| Formula | Space group | Case | measured | Functional | Result |
|---|---|---|---|---|---|
| La₃Po₄ | I4̄3d, No. 220 | - | - | r²SCAN | formation energy -1.53 eV/atom |
| SnZn₂GeO₆ | R3, No. 146 | - | - | r²SCAN | formation energy -1.73 eV/atom |
| Zr₅Si₃N | P6₃/mcm, No. 193 | - | - | a learned potential, quasi-harmonic to first order, on a structure that the potential relaxed and DFT didn't | mean linear thermal expansion at 300 K by a learned potential 7.4 10⁻⁶/K; mean linear thermal expansion from 300 to 1000 K by a learned potential 8.1 10⁻⁶/K; mean Grüneisen parameter at 300 K by a learned potential 1.63; thermal pressure coefficient at 300 K by a learned potential 3.54 MPa/K; thermal expansion along a at 300 K by a learned potential 4.3 10⁻⁶/K; thermal expansion along b at 300 K by a learned potential 4.3 10⁻⁶/K |
| Pt₂GeTe₂ | Pbcn, No. 60 | - | - | a learned potential, which relaxed it where DFT didn't | volume, as a learned potential alone relaxes it 21.35 Å³ per atom; formation energy, as a learned potential alone relaxes it -0.333 eV per atom; energy above rivals, as a learned potential alone relaxes it 115 meV per atom |
| TmOI | P4/nmm, No. 129 | - | - | vdW-DF-cx | formation energy -2.85 eV/atom |
| BiNa | P4/mmm, No. 123 | - | - | PBEsol | resistivity at 300 K of a square wire 8 nm wide 24.9 μΩ cm |
| ZnSr₂As₂ | Pmmn, No. 59 | - | - | r2SCAN+rVV10 | volume 26.7 Å³/atom |
| Zr₂CN | P4/mmm, No. 123 | - | - | r²SCAN | volume 12.6 Å³/atom |
| BiSr | P6₃/mmc, No. 194 | compare: mixture | - | RPBE | volume in RPBE 41.99 Å³ per atom; formation energy in RPBE -0.816 eV per atom |
| HBO₂ | P2₁, No. 4 | - | HBO2 (P21/c): volume 8.87 Å³/atom (diffraction) | PBEsol | volume 6.9 Å³/atom |
| Zn₄P₂Se | I4̄m2, No. 119 | temperature: 300, doping: 18 | - | a relaxation time of 10 fs in r2SCAN with spin-orbit coupling | peak power factor with electrons at 300 K for 10 fs 1.8 μW/(cm K²); peak power factor with holes at 300 K for 10 fs 10.1 μW/(cm K²) |
| GaCsGe₂O₆ | C222₁, No. 20 | - | - | r²SCAN | formation energy -1.93 eV/atom |